{"compound": "SnGeSiN4", "space_group": "Cc", "method": "HSE06@PBE", "calculated max. energy gap near E_F [eV]": 2.948, "calculated gap between the highest occupied and lowest unoccupied levels [eV]": 2.948}
{"compound": "GaBaBO3H2", "space_group": "P63/m", "system": "germanium substitutional on boron (Ge_B), x_Ge = 25%", "method": "PBE0@PBE", "remark": "doubtful", "calculated max. energy gap near E_F [eV]": 1.909}
{"compound": "Cs2ClI", "space_group": "R-3m", "method": "PBEsol0", "calculated max. energy gap near E_F [eV]": 5.907, "calculated gap between the highest occupied and lowest unoccupied levels [eV]": 5.907}
{"compound": "NiSr2TeO6", "space_group": "I4/m", "system": "lanthanum substitutional on strontium (La_Sr), 1 of 10 replaced", "method": "r²SCAN+rVV10", "remark": "not the ground state", "calculated max. energy gap near E_F [eV]": 1.585, "calculated gap between the highest occupied and lowest unoccupied levels [eV]": 0.000, "lab value": "undoped NiSr2TeO6 (C2/m): band gap 3.71 eV (powder, 298 K, diffuse reflectance)"}
{"compound": "Cd6S3Se2Te", "space_group": "Cm", "system": "neutral tellurium self-interstitial (Te_i), 36-atom supercell", "method": "PBE+D3", "calculated max. energy gap near E_F [eV]": 0.652, "calculated gap between the highest occupied and lowest unoccupied levels [eV]": 0.652}
{"compound": "BaCaF2Cl2", "space_group": "P4mm", "system": "Se substituting for F, 1 in 8", "method": "LDA", "calculated max. energy gap near E_F [eV]": 2.689, "calculated gap between the highest occupied and lowest unoccupied levels [eV]": 0.318}
{"compound": "AlGaInN3", "space_group": "Cm", "system": "cadmium substitutional on indium (Cd_In) (site 2 of 2), 1 of 6 replaced", "method": "LAK", "calculated max. energy gap near E_F [eV]": 1.525, "calculated gap between the highest occupied and lowest unoccupied levels [eV]": 0.000}
{"compound": "2H-CoAgO2", "system": "germanium substitutional on cobalt (Ge_Co), 1 of 8 replaced", "method": "r²SCANh", "calculated max. energy gap near E_F [eV]": 1.687, "calculated gap between the highest occupied and lowest unoccupied levels [eV]": 0.000}
{"compound": "SnGeSi2O8", "space_group": "C2/m", "system": "neutral missing oxygen atom (v_O) (next to 1 Ge, 1 Si and 1 Sn), 36-atom supercell", "method": "PBEsol", "calculated max. energy gap near E_F [eV]": 2.740, "calculated gap between the highest occupied and lowest unoccupied levels [eV]": 2.740}
{"compound": "2H-AlN", "system": "gallium substitutional on aluminum (Ga_Al), 1 of 36 replaced", "method": "HSE06@PBE", "calculated max. energy gap near E_F [eV]": 5.532, "calculated gap between the highest occupied and lowest unoccupied levels [eV]": 5.532, "lab value": "undoped AlN (2H, P63mc): band gap 6.2 eV (300 K)"}
{"compound": "WMo3Se4Te4", "space_group": "P3m1", "system": "Bi substituting for Te (site 2 of 4), 1 in 12", "method": "r²SCAN+rVV10", "remark": "doubtful: the moment doesn't fit the electron count, so bands are partly filled on this k-mesh", "calculated max. energy gap near E_F [eV]": 0.386, "calculated gap between the highest occupied and lowest unoccupied levels [eV]": 0.000}
{"compound": "AlInN2", "space_group": "P3m1", "method": "PBEsol0", "calculated max. energy gap near E_F [eV]": 2.307, "calculated gap between the highest occupied and lowest unoccupied levels [eV]": 2.307, "lab value": "Al0.5In0.5N (alloy, wurtzite, P63mc): optical gap 2.56 eV (film, sputtered on sapphire, degenerate n-type 10^20-10^21 cm-3, Burstein-Moss shifted)"}
{"compound": "layered CoLiO2", "method": "PBE", "remark": "doubtful", "calculated max. energy gap near E_F [eV]": 1.032, "calculated gap between the highest occupied and lowest unoccupied levels [eV]": 1.032}
{"compound": "Ga5PAs4", "space_group": "R3m", "method": "r²SCANh", "calculated max. energy gap near E_F [eV]": 1.352, "calculated gap between the highest occupied and lowest unoccupied levels [eV]": 1.352, "lab value": "GaP0.2As0.8 (alloy, F-43m): band gap 1.65 eV (300 K, direct, electroreflectance)"}
{"compound": "zinc-blende InAs", "space_group": "F-43m", "system": "Mg substituting for In, 25% Mg", "method": "PBE0", "calculated max. energy gap near E_F [eV]": 0.720, "calculated gap between the highest occupied and lowest unoccupied levels [eV]": 0.000, "lab value": "undoped InAs (cubic, F-43m): band gap 0.35 eV (293 K)"}
{"compound": "ScIn2AlN4", "space_group": "P-42m", "method": "HSE06+D3(BJ)-ATM", "calculated max. energy gap near E_F [eV]": 2.442, "calculated gap between the highest occupied and lowest unoccupied levels [eV]": 2.442}
{"compound": "HfZrTi2O8", "space_group": "I-4", "system": "neutral O vacancy (site 1 of 2), 24-atom cell", "method": "PBEsol", "calculated max. energy gap near E_F [eV]": 2.255, "calculated gap between the highest occupied and lowest unoccupied levels [eV]": 0.476}
{"compound": "AlGa2P3", "space_group": "Cm", "system": "tellurium substitutional on phosphorus (Te_P) (next to 1 Al and 3 Ga), 1 of 15 replaced", "method": "PBEsol", "calculated max. energy gap near E_F [eV]": 1.472, "calculated gap between the highest occupied and lowest unoccupied levels [eV]": 0.000}
{"compound": "wurtzite ZnS", "space_group": "P63mc", "system": "neutral missing sulfur atom (v_S), 36-atom supercell", "method": "r²SCAN+D3(BJ)-ATM", "calculated max. energy gap near E_F [eV]": 2.530, "calculated gap between the highest occupied and lowest unoccupied levels [eV]": 2.530, "lab value": "undoped ZnS (2H, P63mc): band gap 3.91 eV (2 K, gap at Gamma)"}
{"compound": "TiMg2GeO6", "space_group": "R3", "method": "PBEsol", "calculated max. energy gap near E_F [eV]": 3.251, "calculated gap between the highest occupied and lowest unoccupied levels [eV]": 3.251}
{"compound": "anatase HfO2", "space_group": "I41/amd", "method": "HSE06@PBE", "calculated max. energy gap near E_F [eV]": 6.246, "calculated gap between the highest occupied and lowest unoccupied levels [eV]": 6.246, "lab value": "HfO2 (phase not stated): band gap 5.8 eV (approximate)"}
{"compound": "AlH3", "space_group": "Pnnm", "system": "neutral H vacancy (site 2 of 4), 48-atom cell", "method": "PBE+D3(BJ)", "calculated max. energy gap near E_F [eV]": 1.748, "calculated gap between the highest occupied and lowest unoccupied levels [eV]": 0.813, "lab value": "undoped AlH3 (R-3c): optical gap 3.72 eV (powder, UV-vis diffuse reflectance absorption edge)"}
{"compound": "WMoS2Se2", "space_group": "P-6m2", "method": "rev-vdW-DF2", "calculated max. energy gap near E_F [eV]": 0.898, "calculated gap between the highest occupied and lowest unoccupied levels [eV]": 0.898, "lab value": "WMoS2Se2 (alloy, P63/mmc): optical gap 1.74 eV (nanostructure, UV-Vis absorbance)"}
{"compound": "GaAlIn2S6", "space_group": "R3", "system": "neutral gallium-on-indium antisite (Ga_In) (site 2 of 2), 30-atom supercell", "method": "HSE06@PBE", "calculated max. energy gap near E_F [eV]": 1.449, "calculated gap between the highest occupied and lowest unoccupied levels [eV]": 1.449}